First-principles data

Sb₂Te₃, 2D slab | HSE06@PBE | calculated VBM–CBM gap 1.1 eV
Al2Cu (C2/m), (100) surface, 8.0 Å film | PBEsol | calculated VBM–CBM gap 0.0 eV; vs experiment: bulk Al2Cu (Al2Cu type, I4/mcm): band gap = 0 eV (a metal, no gap)
PbSnSeTe (R3m) | HSEsol | calculated VBM–CBM gap 0.3 eV
chromium silicide (Cr₃Si) (Fm3̄m, no. 225), (110) surface plane, 4.0 Å thick film | PBE (remark: doubtful) | calculated VBM–CBM gap 0.0 eV; vs experiment: bulk Cr3Si (A15, Pm-3n): band gap = 0 eV (metallic, no gap)
magnesium cadmium zinc selenide (MgCd₄ZnSe₆) (Pm, no. 6) | revTPSS | calculated VBM–CBM gap 1.2 eV
indium aluminum phosphide (InAl₂P₃) (Imm2, no. 44) | HSE06@PBE | calculated VBM–CBM gap 2.2 eV
AlLiPI (R3m, no. 160), (112̄0) surface plane, 4.2 Å thick film | PBE (remark: doubtful: the cells may differ in a second way, such as a distortion that only some of them made, so their differences needn't come from the stated change) | calculated VBM–CBM gap 2.3 eV
calcium barium sulfide (CaBaS₂) (R3̄m, no. 166), (112̄0) surface plane, 8.5 Å thick film | HSE06@PBE | calculated VBM–CBM gap 3.2 eV
wurtzite InN (P63mc), (10-10) surface, 9.2 Å film | PBEsol | calculated VBM–CBM gap 0.3 eV; vs experiment: bulk InN (P63mc): band gap = 0.7 eV (300 K, direct)
beta-Ga₂O₃ (C2/m, no. 12), (110) surface plane, 12.0 Å thick film | HSE06@PBE | calculated VBM–CBM gap 3.5 eV; vs experiment: bulk Ga2O3 (C2/m): band gap = 4.8 eV (approximate)
HfZrZn, (110) film, about 9 Å thick, with Mg for the outermost Zn | RPBE | calculated VBM–CBM gap 0.0 eV
calcium lead tin antimonide (Ca₂Pb₃Sn₂Sb) (P4̄m2, no. 115) | r²SCAN | calculated VBM–CBM gap 0.0 eV
wurtzite-derived WZn₃N₄ | HSE06@PBE | calculated VBM–CBM gap 3.9 eV; vs experiment: band gap = 4.0 eV (powder, diffuse reflectance)
yttrium scandium nitride (YScN₂) (P4/nmm, no. 129), (100) surface plane, 10.1 Å thick film | r²SCAN | calculated VBM–CBM gap 0.9 eV
hexagonal GeSb₂Te₄, 2D slab, number of layers: 2 | HSE06 | calculated VBM–CBM gap 0.6 eV
HfZrO4 (I41/a), (110) surface, 7.1 Å film | PBEsol | calculated VBM–CBM gap 3.5 eV